First-principles data

Crystal; Symmetry; System; Theory; Remark; Calculated bandgap [eV]; expt.
rhombohedral YbNaSe2; #166; -; HSEsol; 4f levels left out; 2.7; optical gap 1.9 eV (roughly, at an unstated temperature, by optical absorption)
pyrite-type magnesium ditelluride; #205; (111) in-plane biaxial strain of -0.75%; DFT (LDA); -; 0.9; -
tetragonal WZrO5; #107; under 1.5 GPa; DFT-PBEsol; -; 1.4; -
cubic lead difluoride; #225; (111) in-plane biaxial strain of +1.5%; DFT (LDA); -; 4.1; unstrained PbF2 (Fm-3m): band gap 5.84 eV (298 K, reflectance)
hexagonal ordered WSe0.5Te1.5; #187; 0% unlike-species pairs, P3m1 ordering; DFT (LDA); -; 0.4; -
Rh2NiCu; Cm; -1.5% uniaxial strain along [100]; optB88-vdW; -; 0.0; -
orthorhombic MoIrO4; #65; -; r²SCAN+rVV10; not the ground state; 0.0; -
hexagonal ordered Ta0.5Nb0.5P; #174; -; DFT-PBE; -; 0.0; -
In2Ga3AlAs6; P3m1; -; PBE0; -; 1.5; -
Sn2Si4C5Ge; P3m1; +3.6% biaxial strain in the (10-10) plane; PBEsol+D3(BJ); -; 0.0; -
rhombohedral Sn2Cu3Ni3; #166; under 15 GPa; DFT-PBEsol; -; 0.0; -
hexagonal GaScO3; #194; (11-20) in-plane biaxial strain of -2.4%; DFT-HSE06; -; 4.9; -
InGaAsSb; Pmm2; +3% biaxial strain in the (001) plane; DFT-PBEsol; -; 0.0; -
monoclinic Ag2Co2MnMg; #11; -1.5% [001] uniaxial strain; DFT-PBEsol; -; 0.0; -
monoclinic ordered Mg0.5Cd0.5PbO2; #6; +3.6% shear deformation between [001] and [010]; HSE06@PBE; -; 3.0; -
rhombohedral ordered Zn0.5Cd0.5Se0.25Te0.75; #160; -; SCAN; -; 0.9; -
Pb2ZrHfO6; R3m; +1.6% uniaxial strain along [0001], other dimensions held; GLLB-SC; -; 5.4; -
trigonal ordered Cd0.5Zn0.5Se; #156; -; HSE06@PBE; -; 1.6; Cd0.5Zn0.5Se (alloy, F-43m): band gap 2.1 eV (experimental value quoted from Adachi's 2009 compilation)
rhombohedral TaBiBa2O6; #148; +1.6% (0001) biaxial strain, out-of-plane dimension fixed; B3LYP+D3(BJ)-ATM; -; 4.1; TaBiBa2O6 (R-3): band gap 3.2 eV (film, 40 nm, optical absorption)
orthorhombic Cd2SeSO8; #38; (001) in-plane biaxial strain of +0.8%; HSE06@PBE; -; 3.9; -
WMoS3Se; P3m1; -; DFT (LDA); -; 0.7; -
tetragonal PbTiO3; P4mm; +0.8% uniaxial strain along [001]; PBE0; -; 4.0; -
trigonal PbGe7; #156; under 3 GPa; GFN1-xTB (tight binding); -; 0.0; -
CuMo3; R-3m; -; LAK; -; 0.0; -